compound; space group; expt.; functional; volume per atom [Å³/atom]
orthorhombic SrKPS4; Pnma; volume = 26.11 Å³/atom (220 K, diffraction); r2SCAN+rVV10; 25.8
Sc4Ir7Ge6; Im-3m; -; r²SCAN; 15.9
tetragonal GaCo4Fe3; P4/mmm; -; r²SCAN; 11.4
CaRh3Ga2; P6/mmm; -; r²SCAN; 17.1
Hf2S; P63/mmc; -; r²SCAN; 19.4
orthorhombic Al2Fe3Th; Cmmm; -; r²SCAN; 16.6
W2TeS3; P3m1; -; r2SCAN+rVV10; 19.7
orthorhombic AlV; Cmmm; -; r²SCAN; 14.5
hexagonal Pb2CoHo6; P-62m; -; r²SCAN; 26.9
gamma-Fe2SiO4; -; volume = 9.98 Å³/atom (296 K, diffraction); HSE06; 10.0
Mn3Fe3Ga2; Pmmm; -; r²SCAN; 13.1
tetragonal Co2MgSc3; P4/mmm; -; r²SCAN; 18.4
tetragonal Rh2Sr3O7; I4/mmm; -; r²SCAN; 13.1
Zr5Al3N; P63/mcm; -; r²SCAN; 18.4
orthorhombic V3GeC; Cmcm; -; r²SCAN; 11.9
orthorhombic SnCa3; Pnma; -; r²SCAN; 31.8
monoclinic TeBr; C2/m; -; r2SCAN+rVV10; 32.9
C6O2F4; P21/c; volume = 12.27 Å³/atom (100 K, diffraction); r2SCAN+rVV10; 11.5
tetragonal CoLaSi3; I4mm; -; r²SCAN; 16.7
hexagonal ZrTm3; P6_3/mmc; -; r²SCAN; 28.2
PuSn3; Pm-3m; volume = 24.81 Å³/atom (diffraction); r²SCAN; 25.5
Ta2TeS2; P21/m; -; r²SCAN; 20.8
tetragonal TaMgN2; I4_1/amd; -; r²SCAN; 10.2
tetragonal Al2GeTe; I-42d; -; r2SCAN+rVV10; 26.5
rock-salt CaS; -; volume = 23.03 Å³/atom (diffraction); r²SCAN; 23.1
Ag3SiTe4; I-42m; -; r2SCAN+rVV10; 29.9
pyrite-type ZnSe2; -; -; r²SCAN; 20.9
orthorhombic Y2SiSe; Cmcm; -; r2SCAN+rVV10; 22.7
trigonal Cu3AsO4; P-3m1; -; r²SCAN; 12.3
NaGaP; C2/m; -; r²SCAN; 21.3
monoclinic Mg7Ca6H26; C2/m; -; r²SCAN; 10.8
monoclinic Ba2As2Se5; P2_1; volume = 29.21 Å³/atom (293 K, diffraction); r2SCAN+rVV10; 29.1